Computed values

Compound & Symmetry & System & Functional & Result & expt. \\
\hline
Sc$_{2}$S$_{2}$Te & Immm & +1.5% isotropic strain within the (100) plane & HSE06 & computed lowest direct bandgap 2.173 eV & - \\
In$_{3}$P$_{2}$Sb & I$\bar{4}$m2 & 2 GPa & HSE06 & computed lowest direct bandgap 0.788 eV & - \\
LiF & - & -1.6% isotropic strain within the (110) plane & HSE06 & computed lowest direct bandgap 11.63 eV & unstrained LiF (Fm-3m): band gap 13.6 eV (direct, at zone centre) \\
ScIn$_{2}$GaO$_{6}$ & P$\bar{6}$m2 & - & CAM-B3LYP & computed lowest direct bandgap 6.813 eV & - \\
Ag$_{2}$Zn$_{2}$TeO$_{6}$ & C2/m & 8 GPa & TPSSh & computed lowest direct bandgap 1.718 eV & - \\
LiCaAs & P6$_{3}$/mmc & constrained to the LiSrAs lattice & HSE06 & computed lowest direct bandgap 1.735 eV & - \\
In$_{2}$SSe$_{2}$ & Imm2 & - & r²SCAN & computed lowest direct bandgap 1.248 eV & - \\
MgHgSe$_{2}$ & P3m1 & constrained to the MgHgS$_{2}$ lattice & HSE06 & computed lowest direct bandgap 1.230 eV & - \\
Cd$_{2}$Pb$_{2}$SeTe$_{3}$ & P3m1 & - & HSE06 & computed lowest direct bandgap 2.079 eV & - \\
Zn5S3SeTe & R3m & - & r²SCAN & computed lowest direct bandgap 0.751 eV & - \\
Pb$_{2}$SeTe & R$\bar{3}$m & -1.5% isotropic strain within the (0001) plane & AK13 & computed lowest direct bandgap 1.490 eV & unstrained PbSe0.5Te0.5 (alloy, Fm-3m): band gap 0.3 eV (300 K, optical gap) \\
In$_{3}$AlP$_{3}$Sb & Pmm2 & +2% isotropic strain within the (100) plane & HSE06 & computed lowest direct bandgap 0.894 eV; E(ε) − E(0) 8.555 meV atom⁻¹; average in-plane stress (tensile positive) 2.549 GPa & - \\
SrHfP$_{2}$O$_{8}$ & C2/m & - & HISS & computed lowest direct bandgap 7.574 eV & - \\
Al5P3As2 & I-4m2 & - & HSE06 & computed lowest direct bandgap 2.325 eV & - \\
Mg4Te3O & P-43m & - & HSE06 & computed lowest direct bandgap 1.202 eV; directionally averaged hole effective mass (harmonic mean) 0.505 m₀; Hill-averaged shear modulus G$_{H}$ 17.51 GPa; modulus of elasticity (Hill average) 46.98 GPa; C$_{11}$ 67.21 GPa; C$_{12}$ 40.37 GPa & - \\
ZnBi$_{2}$TiO$_{6}$ & R3 & - & GW (G0W0 from PBEsol) & computed lowest direct bandgap 4.102 eV & - \\
Rb2ThPbSeS3 & Pm & on the lattice of K2ThPbSeS3 & HSE06 & computed lowest direct bandgap 2.711 eV & - \\
AgGaPH & P3m1 & constrained to the KGaPH lattice & HSE06 & computed lowest direct bandgap 1.511 eV & - \\
CdZnAl$_{4}$O$_{8}$ & F$\bar{4}$3m & - & HSE06 & computed lowest direct bandgap 5.069 eV & - \\
Cd$_{3}$Be$_{4}$S$_{6}$Se & R3m & - & r²SCAN & computed lowest direct bandgap 2.332 eV & - \\
BeZn4SeTe4 & Imm2 & - & HSE06 & computed lowest direct bandgap 2.357 eV & - \\
Sr$_{2}$Ca$_{4}$TeSe$_{5}$ & C2 & - & DD-r2SCANH & computed lowest direct bandgap 4.047 eV & - \\
Ba4P2O & Cmce & +0.5% biaxial strain in the (001) plane & HSE06 & computed lowest direct bandgap 1.606 eV; E(ε) − E(0) 0.306 meV atom⁻¹; average in-plane stress (tensile positive) 0.305 GPa & - \\
Li$_{3}$PTeSe$_{3}$ & Cm & - & HSE06 & computed lowest direct bandgap 2.608 eV & - \\